## TaWCN [#156]
PET-OMAD-S (machine-learned potential) results
remark: without LO-TO splitting
maximum zone-center phonon frequency (no LO-TO splitting): 644 1/cm

## 1T-HfS2 [#164]
PBEsol0 results
calculated smallest direct gap: 3.377 eV

## sinoite (Si2N2O), -1% isotropic strain within the (010) plane
r2SCAN results
remark: without LO-TO splitting
maximum zone-center phonon frequency (no LO-TO splitting): 1097 1/cm

## V2O5 [#139]
PBEsol results
DOS near E_F (about ±0.2 eV): 0.305 states/eV per atom

## InGaPSb [R3m], at 3 GPa
PBE results
remark: doubtful: the gap is so narrow that the bands may be inverted
CBM effective mass: 0.05 mₑ

## willemite-II Si3N4, +2.4% [111] uniaxial strain
PBE results
cell volume per atom: 9.9 Å³ per atom
expt.: unstrained Si3N4 (P63/m): volume = 10.39 Å³/atom (150 K, diffraction)

## InGaAlAs3 [P1]
revTPSS results
remark: doubtful: it includes the strain energy of another functional's geometry
ΔH_f: -0.30 eV per atom

## CdI2 [#137]
MACE-MPA-0+D3(BJ) (machine-learned potential) results
arithmetic mean of the Voigt and Reuss shear moduli: 6.31 GPa
polycrystalline Young's modulus (Hill): 16.21 GPa
elastic stiffness coefficient c11: 28.47 GPa
elastic stiffness coefficient c12: 2.43 GPa
elastic stiffness coefficient c13: 9.10 GPa
elastic stiffness coefficient c33: 15.96 GPa
expt.: CdI2 (CdI2 type, P-3m1): shear modulus = 8.51 GPa (298 K, Hill average of single-crystal elastic constants, Brillouin scattering)

## Na3As-type Na3Sb, +2.4% isotropic strain within the (11-20) plane
PBEsol results
lattice constant a: 5.385 Å
c-axis lattice parameter: 9.656 Å
crystallographic density D_x: 2.660 g/cm3
average nearest-neighbor distance ⟨d_NN⟩: 3.140 Å
minimum first-shell distance around Na: 3.069 Å
maximum distance from Na to its first-shell neighbors: 3.580 Å
expt.: unstrained Na3Sb (Na3As type, P63/mmc): a = 5.366 Å, density = 2.69 g/cm³ (X-ray density)

## ZrTiS4 [#115]
SevenNet-l3i5 (machine-learned potential) results
cell volume per atom: 20.3 Å³ per atom

## AlN [#194], -0.75% [11-20] uniaxial strain
MEAM (force field) results
remark: without LO-TO splitting
maximum zone-center phonon frequency (no LO-TO splitting): 722 1/cm
expt.: AlN (F-43m): highest zone-centre phonon = 646 cm⁻¹ (film, infrared spectroscopic ellipsometry)

## In3GaS6 [R3]
PBEsol results
hole effective mass (harmonic mean over directions): 0.641 mₑ

## CaCuOSe [#47], in the unit cell of CaCuOS
PBE+U results
remark: doubtful
DOS near E_F (about ±0.2 eV): 0.299 states/eV per atom

## CdHgZnS3 [#156], -2.4% isotropic strain within the (0001) plane
Stillinger-Weber (force field) results
strain energy: 11.96 meV per atom
direction-averaged in-plane stress σ_ip (positive for tension): -3.471 GPa

## Ti3Ni3Al2 [Pm], +2% uniaxial strain along [001], other dimensions held
MEAM (force field) results
strain energy: 3.949 meV per atom
σ (uniaxial, tension positive): 4.448 GPa

## α-Zr, -2.4% isotropic strain within the (0001) plane
LDA results
remark: doubtful
strain energy: 9.983 meV per atom